Computed values

- HfNiSn half-Heusler(110) slab, film thickness 10.8 Å: PW91 computed band gap 0.00 eV; vs lab value: HfNiSn (F-43m): band gap = 0.49 eV (roughly, above 200 K, from the activation of conduction, on a single crystal)
- hexagonal AlSnN2H (space group P-6m2), neutral antisite Al on the Sn sublattice, 30-atom supercell: HSE (remark: doubtful) net spin moment of the cell 0.996 μB
- cubic Cs2PtI6(111) slab (space group Fm-3m), film thickness 19.5 Å: GGA-PBE (remark: doubtful: it includes the strain energy of another functional's geometry) surface energy 0.05 J/m2
- orthorhombic PdNiSi2 (space group Pmn2_1): GGA-PBEsol density of states within about 0.2 eV of the Fermi level 0.266 states/eV per atom
- monoclinic Ga2GeSiO7(010) slab (space group Cm), film thickness 12.2 Å: HSE06@PBE ionization energy 8.57 eV
- orthorhombic Pt2Ag2MgPb (space group Imm2): LAK density of states within about 0.4 eV of the Fermi level 0.365 states/eV per atom
- tetragonal Ti4NbRu5 (space group P4/m): LDA (remark: doubtful) density of states within about 0.2 eV of the Fermi level 0.360 states/eV per atom
- Z phase (NbCrN), (100) facet, film thickness 6.0 Å: GGA-PBEsol mean distance to the nearest neighbour 1.990 Å, distance between the film's outermost nuclei 4.609 Å, shortest distance between two atoms 1.905 Å
- monoclinic Zr2SiGe (space group P2_1/m): rev-vdW-DF2 (remark: doubtful: it includes the strain energy of another functional's geometry) formation energy -0.90 eV/atom
- orthorhombic InGa2P3(110) slab (space group Cmc2_1), film thickness 11.6 Å: HSE06@PBE ionization energy 5.80 eV
- trigonal TiSn2S4Se2 (space group P3m1), Al substituting for Sn (next to 3 S and 3 Se), 12.5% Al-doped: rev-vdW-DF2 (remark: doubtful) net spin moment of the cell 0.148 μB, largest spin moment on one atom 0.021 μB
- trigonal CdHg2S3(11-20) slab (space group P3m1), film thickness 6.2 Å: GGA-PBE (remark: doubtful: it includes the strain energy of another functional's geometry) surface energy 0.25 J/m2
- cubic Al4As3P (space group Pm-3m): GGA-PBE transverse speed of sound in a polycrystal 2.896 km/s, elastic Debye temperature 367.5 K
- rhombohedral Lu4AlGa3O12 (space group R3): MACE-MPA-0 (machine-learned potential) formation energy -2.97 eV/atom
- monoclinic LaTi3Si4 (space group Pm): LDA density of states within about 0.4 eV of the Fermi level 0.605 states/eV per atom
- rhombohedral CdAl(10-10) slab (space group R-3m), film thickness 5.1 Å: PBE+D3 surface energy 0.62 J/m2
- ZrSiC2 (space group P3m1), neutral Si-on-Zr antisite (site 3 of 3), 36-atom cell, from the pure elements: GGA-PBE (remark: doubtful: it includes the strain energy of another functional's geometry) formation energy -0.07 eV
- MgNi2Ga (space group Fm-3m), (110) surface, 8.3 Å film: MACE-MPA-0 (machine-learned potential) surface energy 1.20 J/m2
- L11 NiCu(10-10) slab (space group R-3m), film thickness 5.7 Å: GGA-PBEsol (remark: doubtful) net magnetic moment 0.13 μB/atom
- tetragonal PbSn2O3 (space group P4/nmm), In substituting for Sn (site 2 of 2), on 1 of 8 sublattice sites: rev-vdW-DF2 lattice constant a 3.878 Å, lattice constant c 14.82 Å, mean distance from the doped site to its 4 nearest neighbours 2.303 Å, change in volume per atom -1.573 %
- monoclinic Ru2GaBi(001) slab (space group P2_1), film thickness 10.1 Å: GGA-PBE (remark: doubtful: it includes the strain energy of another functional's geometry) surface energy 0.60 J/m2
- orthorhombic HfWO4 (space group Cmmm): r²SCAN formation energy -2.75 eV/atom
- orthorhombic TaNb5P6(010) slab (space group Imm2), film thickness 5.0 Å: GGA-PBE mean distance to the nearest neighbour 2.458 Å, distance between the film's outermost nuclei 3.351 Å, shortest distance between two atoms 2.389 Å
- rhombohedral SnSiGe2(11-20) slab (space group R3m), H-capped slab of thickness 8.2 Å: GGA-PBEsol distance between the film's outermost nuclei other than H 6.414 Å, shortest distance between two atoms other than H 2.397 Å
- monoclinic Sb4S3Se3 (space group P2/m), 2D form, 3 monolayers: HSE06@PBE computed band gap 0.48 eV; vs lab value: Sb4S3Se3 (alloy, Pnma): band gap = 1.33 eV (nanostructure, optical absorption)
- wurtzite ZnO (space group P63mc): GGA-PBE volume 12.3 Å³/atom; vs lab value: volume = 11.80 Å³/atom (diffraction)
- C15 HfZn2, Zr substituting for Hf, on 1 of 8 sublattice sites: GGA-PBEsol (remark: doubtful) density of states within about 0.4 eV of the Fermi level 0.907 states/eV per atom
- BaCl2, slab model of the (001) surface, approximately 9 Å thick, with Br on the outermost Cl sites: HSE computed band gap 6.20 eV
- stishovite (SiO2) (space group P4_2/mnm), Ag substituting for Si, on 1 of 8 sublattice sites: GGA-PBE substitution energy 10.35 eV
- sulvanite-type Cu3VSe4, neutral vanadium monovacancy, 32-atom supercell: GGA-PBEsol net spin moment of the cell 1.012 μB, largest spin moment on one atom 0.106 μB
- monoclinic SiSn(010) slab (space group Cm), H-capped slab of thickness 6.3 Å: r²SCAN computed band gap 1.47 eV
- TiAlC2 (space group R-3m), (10-10) surface, 3.6 Å film: GGA-PBE mean distance to the nearest neighbour 1.948 Å, distance between the film's outermost nuclei 3.133 Å, shortest distance between two atoms 1.703 Å